- AlBN2 in P3m1, at 2 GPa: PBEsol+D3 volume 8.1 Å³ per atom
- HfTiSe2Te2 in No. 10: HSE06+D3(BJ) volume 24.4 Å³ per atom
- SrCaSe4 in P2/c: SCAN+rVV10 volume 28.3 Å³ per atom
- Mn2CoSn in No. 216: TM volume 13.9 Å³ per atom
- MgCd3S2Se2 in No. 160, under 4.5 GPa: DFT (PBEsol) volume 24.1 Å³ per atom
- Mo2Ru in Cmme: r2SCAN meta-GGA volume 15.0 Å³ per atom
- GaTe in No. 166, +0.75% axial strain in the [11-20] direction: rVV10 volume 31.8 Å³ per atom [expt.: unstrained GaTe (C2/m): volume = 29.94 Å³/atom (diffraction)]
- CaCuP in No. 194: r2SCAN meta-GGA volume 18.3 Å³ per atom
- Lu2ZnIn in No. 123: r2SCAN+D3(BJ)-ATM volume 22.3 Å³ per atom
- SrTa2S5O in No. 8, -1% axial strain in the [001] direction: DFT (PBEsol) volume 21.4 Å³ per atom
- TlSeS in No. 14: PET-MAD-S 1.6 (machine-learned potential) volume 29.3 Å³ per atom
- Ga7PSb6 in I-4m2: r2SCAN meta-GGA volume 27.5 Å³ per atom
- CuInSe2 in No. 156: DFT (PBEsol) volume 24.1 Å³ per atom [expt.: CuInSe2 (I-42d): volume = 24.29 Å³/atom (diffraction)]
- CsLiMnTe2 in No. 119, (001) in-plane biaxial strain of -1.6%: SevenNet-0 (machine-learned potential) (remark: not the ground state) volume 33.7 Å³ per atom
- Rb4RuO4 in C2/m: r2SCAN meta-GGA volume 21.2 Å³ per atom
- 10H-SiC in No. 156: HSE06 hybrid DFT volume 10.3 Å³ per atom [expt.: volume = 10.34 Å³/atom (diffraction)]
- PbCd4Te5 in No. 44: PET-MAD-S 1.6+D3(BJ) (machine-learned potential) volume 36.7 Å³ per atom
- Cs2ThPbSeS3 in No. 6: SevenNet-0 (machine-learned potential) volume 33.9 Å³ per atom
- CaMg2Ag3 in No. 123: optPBE-vdW volume 20.8 Å³ per atom
- AlB2N3 in Imm2, at 20 GPa: DFT-LDA volume 6.7 Å³ per atom
- BAl4N2As3 in No. 119: PET-OMAD-S (machine-learned potential) volume 15.3 Å³ per atom
- V2B3 in No. 63, (001) in-plane biaxial strain of +2%: r2SCAN+D3(BJ) volume 8.4 Å³ per atom [expt.: unstrained V2B3 (Cmcm): volume = 8.41 Å³/atom (diffraction)]
- NbPt3 in No. 69: BEEF-vdW volume 16.1 Å³ per atom [expt.: NbPt3 (P21/m): volume = 15.35 Å³/atom (diffraction)]
- BaLa2O3 in No. 164: HSE06 hybrid DFT volume 18.0 Å³ per atom